Formula, Symmetry, System, experiment, Theory, Remark, Computed bandgap [eV]
AlCoRhZr, No. 216, -, -, rev-vdW-DF2, not the ground state, 0.00
Ge₅SSe₃Te, No. 160, under 3 GPa pressure, -, DFT-HSE06, -, 0.57
Y3PtAl3Sn2, P-62m, on the lattice of Y3CoAl3Sn2, -, HSE12s, -, 0.00
Al₂CuAuSe₄, No. 82, sheared by +1.12% between the [100] and [001] axes, -, DFT-HSE06, -, 1.76
CdO, P63/mmc, -, CdO (Fm-3m): optical gap = 2.5 eV (direct), HSE12s, -, 1.38
Al₅NAs₃Sb, No. 8, -, -, DFT-PBEsol, -, 0.00
Bi₂Na₂O₂SSe, No. 99, -1.5% [001] uniaxial strain, -, DFT-r2SCAN, -, 1.24
LiSeO₃F, No. 12, -, -, r2SCAN+D3(BJ), -, 4.55
TlAgTe, No. 129, -, -, DFT-HSE06, -, 0.96
CdInPSe, R3m, -, -, DFT-PBEsol, -, 0.45
AuSiAs, No. 160, "+3% strain along the [112̄0] axis, no transverse cell relaxation", -, DFT-HSE06, -, 1.27
AgAlO2, P63/mmc, -, "AgAlO2 (Pna21): optical gap = 2.95 eV (at an unstated temperature, on a powder)", PBE0, -, 3.62
Ga₄In₂PSb₅, No. 156, -, -, DFT-HSE06, -, 0.22
AlCuPtNb, No. 216, -, -, MS2, -, 0.00
Nb₃K₂CsO₉, No. 156, -, -, LAK, -, 3.14
AlCsSeS, No. 40, -0.5% [001] uniaxial strain, -, DFT-HSE06, -, 3.91
MnGa2S4, I-4, +1.5% biaxial strain in the (001) plane, "unstrained MnGa2S4 (I-4): band gap = 3.75 eV (single crystal, along c, spectroscopic ellipsometry)", DFT-HSE06, -, 3.25
AgBa₂As, No. 160, -, -, DFT-r2SCAN, -, 0.92
GaAl₃Ag₄Zr₄, No. 44, -, -, DFT-PBEsol, doubtful: it relaxed to a cell whose proportions differ from the given one's by over 8%, 0.00
hexagonal diamond Si, -, -0.5% [0001] uniaxial strain, "unstrained Si (4-layer polytype, P63/mmc): band gap = 1.2 eV (optical transmission)", DFT-r2SCAN, -, 0.59
Al₂CuAuO₄, No. 187, -, -, SCAN0, -, 3.15
Ga₅InSb₆, No. 146, -, -, evGW@r2SCAN, -, 0.63
NiTi₂, No. 139, in the unit cell of Ti₂Pd, -, DFT-PBEsol, -, 0.00
Al₄As₃Sb, No. 115, -, -, DFT (LDA), -, 0.92
ReFe2Ni, P4/mmm, at 2.5 GPa, -, SOGGA, doubtful: it relaxed to a cell whose proportions differ from the given one's by over 8%, 0.00
LaCu2Sn3, P6/mmm, on the lattice of LaCu2Ga3, -, DFT (LDA), -, 0.00
In₂Ba₂O₅, No. 123, -, "In2Ba2O5 (Ima2): optical gap = 2.94 eV (at an unstated temperature, by diffuse reflectance spectroscopy, on a polycrystal)", DFT-HSE06, -, 1.45
GaB₂P₂Sb, No. 156, -, -, DFT-HSE06, -, 0.89
zircon-type GdAsO₄, -, -, -, DFT-HSE06, -, 6.07
KCO3, R-3c, -, -, DFT-HSE06, -, 0.00
TeSeO6, R-3, -1.2% uniaxial strain along [0001], -, AM05, -, 1.25
Al2CO, I-42d, -, -, ωB97X, -, 7.72